When Pt2Au3 (space group R-3m) (+2% biaxial strain in the (0001) plane) is calculated with DFT-PBEsol, the volume per atom is 16.4 A^3/atom.
We ran mBEEF on InAl3As4 (space group Amm2) and found that its volume per atom is 24.1 A^3/atom.
We ran PET-OMat-S (machine-learned potential) on SrGaAlTe<sub>4</sub> (space group P4/nbm, #125) and found that its volume per atom is 34.2 A^3/atom.
When Ta2WNi (space group P4/mmm) is calculated with DFT-r2SCAN, the volume per atom is 15.6 A^3/atom.
When SiO<sub>2</sub> (space group I-4, #82) is calculated with rigid-ion Morse (force field) (remark: doubtful), the volume per atom is 16.0 A^3/atom. When SiO2 (P3221) is measured, the volume is 12.55 Å³/atom (diffraction).
We ran DFT-HSE06 on Ge<sub>2</sub>Si<sub>7</sub>C (space group R3m, #160) and found that its volume per atom is 18.6 A^3/atom.
We ran MACE-MPA-0 (machine-learned potential) on Sc<sub>3</sub>Bi<sub>2</sub>AgSe<sub>8</sub> (space group R3m, #160) and found that its volume per atom is 28.2 A^3/atom.
We ran PET-OMat-S (machine-learned potential) on GaBP<sub>2</sub> (space group P-4m2, #115) (-1.2% isotropic strain within the (110) plane) and found that its volume per atom is 15.7 A^3/atom.
When Sr2NbO4 (space group I4/mmm) (-1% uniaxial strain along [110]) is calculated with DFT-r2SCAN, the volume per atom is 14.5 A^3/atom.
We ran HISS on La<sub>3</sub>Y<sub>3</sub>InGa<sub>2</sub>Ge<sub>3</sub> (space group C2, #5) (-1.5% isotropic strain within the (001) plane) and found that its volume per atom is 25.6 A^3/atom.
When MnFe<sub>2</sub>Ni (space group R-3m, #166) is calculated with DFT-r2SCAN, the volume per atom is 12.2 A^3/atom.
We ran rev-vdW-DF2 on MgTe (space group P4/nmm, #129) and found that its volume per atom is 30.8 A^3/atom. In experiments on MgTe (P63mc), the volume is 33.00 Å³/atom (diffraction).
We ran r2SCAN+rVV10 on Ti4Mo3Rh (space group Pmmm) and found that its volume per atom is 15.2 A^3/atom.
When AuIn<sub>3</sub>P<sub>2</sub>Se<sub>2</sub> (space group P-4m2, #115) is calculated with DFT (LDA), the volume per atom is 25.5 A^3/atom.
When KGeO<sub>6</sub>I (space group P312, #149) (+2.4% [1-100] uniaxial strain) is calculated with optB88-vdW, the volume per atom is 15.5 A^3/atom.
We ran DFT-PBEsol on ordered Mg<sub>0.5</sub>Hg<sub>0.5</sub>Se (space group Pmn2<sub>1</sub>, #31) and found that its volume per atom is 27.5 A^3/atom.
We ran DFT-r2SCAN on KICl<sub>2</sub> (space group R-3m, #166) and found that its volume per atom is 32.6 A^3/atom. Experimentally, KICl2 (P21/c) has a volume of 33.47 Å³/atom (diffraction).
When Ti<sub>2</sub>AlN (space group P6<sub>3</sub>/mmc, #194) is calculated with DFT-PBEsol, the volume per atom is 12.9 A^3/atom.
When Ti<sub>2</sub>Ta<sub>2</sub>SeS (space group Imma, #74) is calculated with r2SCAN+D3(BJ)-ATM, the volume per atom is 17.7 A^3/atom.
We ran DFT-PBEsol on hexagonal diamond Sn (space group P6<sub>3</sub>/mmc, #194) (-1% isotropic strain within the (0001) plane) and found that its volume per atom is 34.2 A^3/atom. Experimentally, unstrained Sn (I41/amd) has a volume of 27.06 Å³/atom (298 K, diffraction).
When Ag<sub>2</sub>CuVTe<sub>4</sub> (space group P-42m, #111) is calculated with OFR2, the volume per atom is 28.9 A^3/atom.
When BaAl (space group I4/mmm, #139) is calculated with r2SCAN+rVV10, the volume per atom is 33.7 A^3/atom.
When B19 VPt is calculated with DFT-HSE06, the volume per atom is 13.8 A^3/atom. As measured, VPt (P4/mmm) has a volume of 14.08 Å³/atom (diffraction).
When ordered Mg<sub>0.5</sub>Cd<sub>0.5</sub>S (space group I-42d, #122) is calculated with r2SCANh, the volume per atom is 23.9 A^3/atom.
We ran AM05 on Cd<sub>3</sub>HgS<sub>2</sub>Te<sub>2</sub> (space group P3m1, #156) and found that its volume per atom is 29.8 A^3/atom.
We ran DFT-HSE06 on Os3Al (space group Fm-3m) and found that its volume per atom is 13.9 A^3/atom.
When ordered Ga<sub>0.2</sub>Al<sub>0.8</sub>P (space group I-4, #82) (+0.5% isotropic strain within the (110) plane) is calculated with DFT-r2SCAN, the volume per atom is 20.6 A^3/atom.
We ran DFT-HSE06 on LiAg<sub>2</sub>Al<sub>3</sub>Te<sub>6</sub> (space group P31m, #157) and found that its volume per atom is 26.8 A^3/atom.
When BaSiN<sub>2</sub> (space group I-42d, #122) is calculated with PET-MAD-S 1.6 (machine-learned potential), the volume per atom is 14.3 A^3/atom. As measured, BaSiN2 (Cmce) has a volume of 15.09 Å³/atom (150 K, diffraction).
We ran DFT-PBEsol on Sn4GePb3 (space group Pmm2) and found that its volume per atom is 35.6 A^3/atom.
We ran DFT-r2SCAN on Cu2In (space group Cmcm) (at 2 GPa) and found that its volume per atom is 14.7 A^3/atom.
When Al2TaNbSe8 (space group Immm) is calculated with SevenNet-l3i5 (machine-learned potential), the volume per atom is 24.0 A^3/atom.